Calculated properties

orthorhombic HfV2Al2In2 [Imm2]
functional: r2SCAN meta-GGA
average bond length from Al to its 9 closest atoms: 2.769 Å

tetragonal CaY2InO [P4/mmm]
functional: LDA (VWN)
density of states within about 0.2 eV of the Fermi energy: 0.442 states/eV per atom

hexagonal NaIr3B [P6/mmm]
functional: r2SCAN meta-GGA
density of states within about 0.2 eV of the Fermi energy: 0.797 states/eV per atom

trigonal K2Rb2SeSO6 [P3m1]
functional: GGA-PBEsol
C44: 5.75 GPa
maximum zone-centre vibrational frequency of the computational cell: 937.0 1/cm
isotropic Poisson ratio (VRH): 0.351
speed of sound (longitudinal, polycrystalline): 3.432 km/s
S-wave velocity of the polycrystalline material: 1.643 km/s
Debye temperature from elastic constants: 203.8 K

cubic CaZrO3 (calcium zirconium oxide) [Pm-3m], lattice parameters set to CaGeO3 values
functional: optB88-vdW
remark: doubtful: the result may have an error that comes from the set-up or the analysis
min. optical phonon freq. at Γ (imag. as negative): -408.8 1/cm

orthorhombic Ga3SbNAs3 [Amm2]
functional: BEEF-vdW
density of states within about 0.2 eV of the Fermi energy: 0.369 states/eV per atom

tetragonal BaAgIn6 [P4/mmm]
functional: optB88-vdW
V/N: 29 Å3/atom

ZnZr2Ti [P4/mmm]
functional: PET-MAD-S 1.6 (machine-learned potential)
min. optical phonon freq. at Γ (imag. as negative): 123.5 1/cm

tetragonal BaCu2O2 [I4_1/amd]
functional: rigid-ion Morse (force field)
remark: doubtful: it relaxed to a cell whose proportions differ from the given one's by over 8%; without LO-TO splitting
ω_max(Γ): 670 1/cm

hexagonal Ti2ZnAl3 [P6_3/mmc], lattice parameters set to Sc2ZnAl3 values
functional: HSE06 hybrid DFT
theoretical energy band gap: 0.0 eV

orthorhombic MnCoNi4 [Pmm2], at a pressure of 20 GPa
functional: rVV10
magnetic moment: 0.9 μB per atom

trigonal Na6OTe2 [P-3m1]
functional: HSE06 hybrid DFT
enthalpy of formation: -1.1 eV atom⁻¹

triclinic Fr2AgAu5S4 [P-1]
functional: GGA-PBEsol
average bond length from Au to its 2 closest atoms: 2.319 Å

MgZn3Se3Te [P3m1]
functional: r2SCAN meta-GGA
min. optical phonon freq. at Γ (imag. as negative): 40.12 1/cm

trigonal MgCd2Hg3Te6 [P3m1]
functional: r2SCAN meta-GGA
remark: without LO-TO splitting
ω_max(Γ): 258 1/cm

rock-salt molybdenum mononitride
functional: vdW-DF-cx
V/N: 10 Å3/atom
measured: MoN (P63mc): volume = 10.01 Å³/atom (diffraction)

hexagonal-diamond germanium [P6_3/mmc]
functional: WC
V/N: 24 Å3/atom
measured: Ge (Fd-3m): volume = 22.63 Å³/atom (298 K, diffraction)

orthorhombic BaCdF4 [Cmcm]
functional: PET-MAD-S 1.6 (machine-learned potential)
remark: without LO-TO splitting
ω_max(Γ): 551 1/cm

Ti3FeRh2 [P4/mmm]
functional: HSE06 hybrid DFT
V/N: 14 Å3/atom

cubic Ca3CdO4 [Pm-3m]
functional: r2SCAN meta-GGA
effective mass of electrons: 0.27 m_e

tetragonal YBiV2O8 [I-4m2]
functional: PET-OMat-S (machine-learned potential)
min. optical phonon freq. at Γ (imag. as negative): 91.06 1/cm

orthorhombic ScGeSe3 [Cmc2_1], (010) plane strained biaxially by +0.5%
functional: r2SCAN+rVV10
longest Se bond length in the first coordination shell: 3.044 Å
εzz (z normal to the (010) plane): -0.391 %

6H-SiC [P63mc]
functional: GGA-PBEsol
V/N: 10 Å3/atom
measured: volume = 10.36 Å³/atom (6-layer polytype, diffraction)

tetragonal ordered Sn0.75Ge0.25O2 [P-4m2], at a pressure of 10 GPa
functional: r2SCAN meta-GGA
relative volume change: -5.144 %